Computed values

| compound | space group | case | method | result | measured |
|---|---|---|---|---|---|
| Al<sub>3</sub>Li | - | thin film exposing the (100) face, thickness t ≈ 10 Å | DFT (PBE) | lattice constant a 4.036 Å; lattice constant b 8.039 Å; mean distance to the nearest neighbour 2.806 Å; height between the outermost atoms 8.728 Å | - |
| MgGeO<sub>3</sub> | P1, No. 1 | - | DFT (PBE) | lattice constant a 3.007 Å; lattice constant b 6.084 Å; lattice constant c 6.519 Å | - |
| Zr<sub>3</sub>Si<sub>2</sub> | P4/mbm, No. 127 | - | DFT (PBE) | lattice constant a 7.111 Å; lattice constant c 3.696 Å; density 5.861 g/cm³; mean distance to the nearest neighbour 2.652 Å; shortest distance between two atoms 2.464 Å | a = 7.09 Å (powder, Debye-Scherrer X-ray diffraction), density 5.9 g/cm³ (tetragonal, theoretical density) |
| MoS<sub>2</sub> | - | Nb on the Mo site in a sheet, 1 in every 12 substituted | DFT (PBE) | lattice constant a 3.204 Å; height between the outermost atoms 3.139 Å; mean distance from the doped site to its 6 nearest neighbours 2.460 Å; change in area per atom 1.204 % | - |
| SnTi<sub>5</sub>N<sub>6</sub> | C2/m, No. 12 | - | DFT (PBE) | lattice constant a 15.86 Å; lattice constant b 3.050 Å; lattice constant c 5.396 Å | - |
| Zr<sub>2</sub>Hf<sub>5</sub>N<sub>7</sub> | R-3m, No. 166 | - | DFT (r2SCAN) | lattice constant a 3.203 Å; lattice constant c 55.10 Å | - |
| Cd2SSe | P1 | - | DFT (PBEsol) | lattice constant a 4.213 Å; lattice constant b 7.300 Å; lattice constant c 11.15 Å | - |
| TaSiAs | P4/nmm, No. 129 | Zr on the Ta site, 25% Zr substitution | DFT (r2SCAN) | lattice constant a 3.526 Å; lattice constant c 7.981 Å; mean distance from the doped site to its 9 nearest neighbours 2.741 Å; change in volume per atom 2.840 % | - |
| half-Heusler NiMnSb | F-43m | - | DFT (PBEsol) | lattice constant a 5.820 Å; density 7.933 g/cm³; mean distance to the nearest neighbour 2.520 Å; shortest distance between two atoms 2.520 Å | a = 5.93 Å (half-Heusler), density 7530 kg/m³ (C1_b half-Heusler) |
| Ta<sub>2</sub>AgSb<sub>3</sub> | P-4m2, No. 115 | Mg on the Ag site, 1 in every 4 substituted | DFT (PBEsol) | lattice constant a 3.835 Å; lattice constant c 8.329 Å; mean distance from the doped site to its 8 nearest neighbours 2.827 Å; change in volume per atom 0.297 % | - |
| hexagonal LaCl<sub>3</sub> | - | - | DFT (PBEsol) | lattice constant a 7.436 Å; lattice constant c 4.317 Å; density 3.940 g/cm³; mean distance to the nearest neighbour 2.918 Å; shortest distance between two atoms 2.918 Å | a = 7.483, c = 4.364 Å (hexagonal), density 3.842 g/cm³ (hexagonal, 293 K) |
| Zn<sub>3</sub>STe<sub>2</sub> | P3m1, No. 156 | - | DFT (PBEsol) | lattice constant a 4.135 Å; lattice constant c 10.11 Å; density 5.360 g/cm³; mean distance to the nearest neighbour 2.472 Å; shortest distance between two atoms 2.316 Å | - |
| Sn<sub>3</sub>S<sub>4</sub>Se<sub>2</sub> | Cm, No. 8 | - | PBE+D3(BJ) | lattice constant a 19.34 Å; lattice constant b 3.727 Å; lattice constant c 5.887 Å; density 5.027 g/cm³; mean distance to the nearest neighbour 2.614 Å; β of the conventional cell 90.02 ° | - |
| MoTaS<sub>2</sub>Se<sub>2</sub> | P-6m2, No. 187 | P on the S site, 1 in every 8 substituted | r2SCAN+D3(BJ) | lattice constant a 3.320 Å; lattice constant c 12.54 Å; mean distance from the doped site to its 3 nearest neighbours 2.446 Å; change in volume per atom 0.141 % | - |
| AlSc<sub>3</sub>YN<sub>5</sub> | R3m, No. 160 | S on the N site (site 1 of 5), 1 in every 15 substituted | DFT (PBE) | lattice constant a 3.229 Å; lattice constant c 39.48 Å; mean distance from the doped site to its 6 nearest neighbours 2.500 Å; change in volume per atom 3.170 % | - |
| Hg<sub>3</sub>CdI<sub>8</sub> | P-42m, No. 111 | - | PBE+D3(BJ) | lattice constant a 6.230 Å; lattice constant c 12.42 Å | - |
| ZrHf<sub>2</sub>C<sub>3</sub> | P-3m1, No. 164 | P on the C site (next to 3 Hf and 3 Zr), 1 in every 12 substituted | DFT (r2SCAN) | lattice constant a 3.332 Å; lattice constant c 8.167 Å; mean distance from the doped site to its 6 nearest neighbours 2.466 Å; change in volume per atom 3.412 % | - |
| Sn<sub>2</sub>MgO<sub>3</sub> | P2<sub>1</sub>/m, No. 11 | - | DFT (PBE) | lattice constant a 6.447 Å; lattice constant b 3.978 Å; lattice constant c 8.833 Å; density 4.551 g/cm³; mean distance to the nearest neighbour 2.098 Å; β of the conventional cell 93.96 ° | - |
| TiO2 | Fd-3m | F substituting for O, 1 in 16 | DFT (PBEsol) | lattice constant a 8.384 Å; mean distance from the doped site to its 2 nearest neighbours 1.934 Å; change in volume per atom 1.443 % | - |
| GdSb | - | thin film exposing the (001) face, thickness t ≈ 9 Å | DFT (LDA) | lattice constant a 4.327 Å; mean distance to the nearest neighbour 3.021 Å; height between the outermost atoms 6.259 Å | - |
| Mo2SSe2Te | P-3m1 | Sb substituting for Se (site 1 of 2), 1 in 12 | PBE+D3(BJ) | lattice constant a 3.296 Å; lattice constant c 25.68 Å; mean distance from the doped site to its 3 nearest neighbours 2.739 Å; change in volume per atom 0.100 % | - |
| Nb<sub>2</sub>Ti<sub>3</sub>N<sub>5</sub> | Immm, No. 71 | - | DFT (PBEsol) | lattice constant a 3.004 Å; lattice constant b 4.283 Å; lattice constant c 15.22 Å; density 6.775 g/cm³; mean distance to the nearest neighbour 2.109 Å; shortest distance between two atoms 2.090 Å | - |
| GeSiO<sub>4</sub> | Cmmm, No. 65 | Sb on the Si site, 12.5% Sb substitution | DFT (PBE) | lattice constant a 6.225 Å; lattice constant b 6.261 Å; lattice constant c 2.847 Å; mean distance from the doped site to its 6 nearest neighbours 2.040 Å; change in volume per atom 4.272 % | - |
| Ge<sub>4</sub>SSe<sub>3</sub> | Pm, No. 6 | Al on the Ge site (site 1 of 4), 12.5% Al substitution | rev-vdW-DF2 | lattice constant a 4.340 Å; lattice constant b 3.835 Å; lattice constant c 10.84 Å; mean distance from the doped site to its 3 nearest neighbours 2.511 Å; change in volume per atom -1.783 % | - |
| SnGeS4 | P2/m | - | PBE+D3(BJ) | lattice constant a 5.766 Å; lattice constant b 3.539 Å; lattice constant c 6.151 Å; density 4.228 g/cm³; mean distance to the nearest neighbour 2.463 Å; β of the conventional cell 90.16 ° | - |
| Ba2ZrSnO6 | P4/mmm | - | DFT (PBE) | lattice constant a 4.224 Å; lattice constant c 8.375 Å; density 6.451 g/cm³; mean distance to the nearest neighbour 2.270 Å; mean distance from Zr to its 6 nearest neighbours 2.111 Å | - |
| MgZn2O3 | Pmm2 | N substituting for O (site 4 of 4), 1 in 24 | DFT (PBE) | lattice constant a 3.283 Å; lattice constant b 9.772 Å; lattice constant c 4.605 Å; mean distance from the doped site to its 4 nearest neighbours 2.023 Å; change in volume per atom 0.362 % | - |
| Al<sub>3</sub>GaN<sub>4</sub> | P-43m, No. 215 | Si on the N site, 1 in every 16 substituted | DFT (PBEsol) | lattice constant a 4.483 Å; mean distance from the doped site to its 4 nearest neighbours 2.263 Å; change in volume per atom 5.278 % | - |
| MoWSe<sub>4</sub> | P-3m1, No. 164 | - | PBE+D3(BJ) | lattice constant a 3.280 Å; lattice constant c 25.51 Å | - |
| MgNa<sub>2</sub>Se<sub>2</sub> | P-4m2, No. 115 | - | DFT (PBEsol) | lattice constant a 4.555 Å; lattice constant c 6.690 Å; density 2.730 g/cm³; mean distance to the nearest neighbour 2.754 Å; mean distance from Se to its 6 nearest neighbours 2.788 Å | - |
| Pb | - | thin film exposing the (0001) face, thickness t ≈ 12 Å | DFT (PBEsol) | lattice constant a 3.439 Å; mean distance to the nearest neighbour 3.385 Å; height between the outermost atoms 8.542 Å | - |
| Ni4GeSi | Pmn21 | - | DFT (PBEsol) | lattice constant a 3.732 Å; lattice constant b 5.006 Å; lattice constant c 7.092 Å; density 8.407 g/cm³; mean distance to the nearest neighbour 2.323 Å; mean distance from Ni to its 13 nearest neighbours 2.554 Å | - |